We ran PET-MAD-S 1.6 (machine-learned potential) on neutral N at an interstitial site in Sn3Pt2 (P6_3/mmc) (30-atom simulation cell, Pt-rich chemical potentials) and found that its defect formation energy is 2.36 eV.

We ran LDA on a neutral Ge vacancy in Si2CGe (P3m1) (36 atoms/cell) and found that its density of states within about 0.4 eV of the Fermi level is 0.178 states/eV per atom.

When W5Nb2 (C2/m) is calculated with PBEsol, the lattice constant a is 9.541 Å, the lattice constant b is 4.499 Å, the lattice constant c is 5.277 Å, the density is 16.28 g/cm³, the mean distance to the nearest neighbour is 2.745 Å and the β of the conventional cell is 95.84 °.

When a 2D sheet of SnTiS3Se (Pm) (1-layer) is calculated with PBE+D3(BJ), the density of states within about 0.2 eV of the Fermi level is 0.193 states/eV per atom.

When the (11-20) facet of Ga3AsSb2 (P3m1) (8.6 Å thick film) is calculated with PBE, the electron affinity is 3.98 eV.

We ran SevenNet-0 (machine-learned potential) on Fe substituting for Ni in CoNiB (Ima2) (1 in 8) and found that its substitution energy is -0.11 eV.

When the (110) facet of CdO (F-43m) (9.0 Å thick film) is calculated with PBE+D3, the ionization energy is 5.66 eV.

When a substitutional Pb impurity at the In site in InBN2 (P-4m2) (1 in every 8 substituted) is calculated with PBE, the substitution energy is 2.77 eV.

We ran PBEsol on BPSO3 (P1) and found that its energy of formation is -1.81 eV/atom.

We ran PBEsol on a neutral Th vacancy in ThSbTe (P4/nmm) (24-atom cell, chemical potentials of the pure elements) and found that its defect formation energy is 1.91 eV.

When ZrHfN2 (P4/mmm) is calculated with PBE, the lattice constant a is 3.226 Å and the lattice constant c is 4.571 Å.

When a neutral Al-on-Cu antisite in Cu2Al3 (P-3m1) (30-atom cell, Al-rich) is calculated with AM05 (remark: doubtful: it includes the strain energy of another functional's geometry), the defect formation energy is 1.25 eV.

We ran PBE on the (010) facet of TiZrSi2 (Pmn2_1) (6.8 Å thick film) and found that its density of states within about 0.2 eV of the Fermi level is 0.577 states/eV per atom.

Experimentally, TiCo (Pm-3m) has a = 2.991 Å (bcc, X-ray diffraction). When TiCo (Pm-3m) is calculated with PBEsol (remark: doubtful), the lattice constant a is 2.932 Å, the density is 7.037 g/cm³, the mean distance to the nearest neighbour is 2.539 Å and the shortest distance between two atoms is 2.539 Å.

We ran HSE06 on the (11-20) facet of Al5PAs4 (R3m) (6.0 Å thick film) and found that its electron affinity is 4.90 eV.

We ran PBE0@PBE on a neutral Se vacancy in W2SeTe3 (P3m1) (24 atoms/cell) and found that its calculated widest gap near the Fermi level is 1.449 eV and its calculated gap between filled and empty levels is 1.449 eV.

We ran PBE on a substitutional Co impurity at the Ni site (next to 8 Fe, 3 Ni and 1 Pt) in Ni4PtFe5 (Pmmm) (12.5% Co doping) and found that its lattice constant a is 2.593 Å, its lattice constant b is 3.573 Å, its lattice constant c is 12.87 Å, its mean distance from the doped site to its 12 nearest neighbours is 2.552 Å and its change in volume per atom is 0.026 %.

In the lab, YAlO3 (perovskite, Pnma) shows a formation enthalpy of -1813.4 kJ/mol (298 K). We ran SevenNet-0 (machine-learned potential) on YAlO3 (P3m1) and found that its energy of formation is -3.02 eV/atom.

We ran PET-OMat-S (machine-learned potential) on ZrHfSe4 (R-3m) and found that its volume is 22.3 Å³/atom.

In the lab, ZrO2 (P21/c) shows a band gap of 5.5 eV. When m-ZrO2 is calculated with HSE06@PBE, the calculated widest gap near the Fermi level is 5.560 eV and the calculated gap between filled and empty levels is 5.560 eV.

In experiments on SnCdO3 (perovskite type, Pnma), the density is 7.615 g/cm³ (X-ray cell volume). We ran PBE on SnCdO3 (R32) and found that its lattice constant a is 5.652 Å, its lattice constant c is 14.63 Å, its density is 6.871 g/cm³, its mean distance to the nearest neighbour is 2.139 Å and its mean distance from Sn to its 6 nearest neighbours is 2.125 Å.

When Al3Ni2Pt (Cmmm) is calculated with PBEsol, the density of states within about 0.2 eV of the Fermi level is 0.385 states/eV per atom.

We ran r2SCAN on the (11-20) facet of LuCsS2 (R-3m) (4.0 Å thick film) and found that its electron affinity is 1.82 eV.

When a neutral Sn vacancy (next to 3 S and 3 Se) in Sn3SSeTe (P3m1) (24 atoms/cell) is calculated with WC, the calculated gap between filled and empty levels is 0.000 eV.

We ran PBE+D3(BJ) on ZrSnSe4 (P2/m) and found that its volume is 25.2 Å³/atom.

When CSi2 (Fddd) is calculated with PBEsol, the volume is 12.9 Å³/atom.

We ran r2SCAN on a neutral W-on-Mo antisite (site 1 of 2) in WMo4C5 (Amm2) (30-atom cell, from the pure elements) (remark: doubtful: it includes the strain energy of another functional's geometry) and found that its defect formation energy is -0.02 eV.

We ran PBE on TiTl2F6 (P-3m1) and found that its shear modulus (Hill average) is 6.32 GPa, its Young's modulus (Hill average) is 17.43 GPa, its elastic constant C11 is 39.27 GPa, its elastic constant C12 is 23.90 GPa, its elastic constant C13 is 15.73 GPa and its elastic constant C33 is 31.98 GPa.

We ran PW91 on a 2D sheet of PtSSe (remark: doubtful) and found that its ionization energy is 6.47 eV.

When AlGa5AsSb5 (Cm) is calculated with LAK, the calculated gap between filled and empty levels is 0.149 eV.

When the (010) surface of CdHgZnS3 (Cm) (8.1 Å film) is calculated with HSE06@PBE, the calculated band gap is 2.35 eV.

In the lab, bulk Li3Bi (Fm-3m) shows a band gap of 0.7 eV (thermal gap). We ran HSE06 on the (0001) surface of Li3Bi (P63/mmc) (16.9 Å film) and found that its calculated band gap is 1.06 eV.